* Al4B3P7 (#8), +0.5% biaxial strain in the (001) plane: PET-OMAD-S+D3(BJ) (machine-learned potential) mean atomic volume 15.9 Å³/atom
* MgGa2SiO6 (P-6m2), at 3 GPa: PBE mean atomic volume 10.2 Å³/atom
* NaSbF6 (#225): PBEsol mean atomic volume 18.6 Å³/atom; vs observed: volume = 17.13 Å³/atom (diffraction)
* Ag3Zn3CdSn (Pmm2), +1.6% biaxial strain in the (100) plane: PBE mean atomic volume 19.3 Å³/atom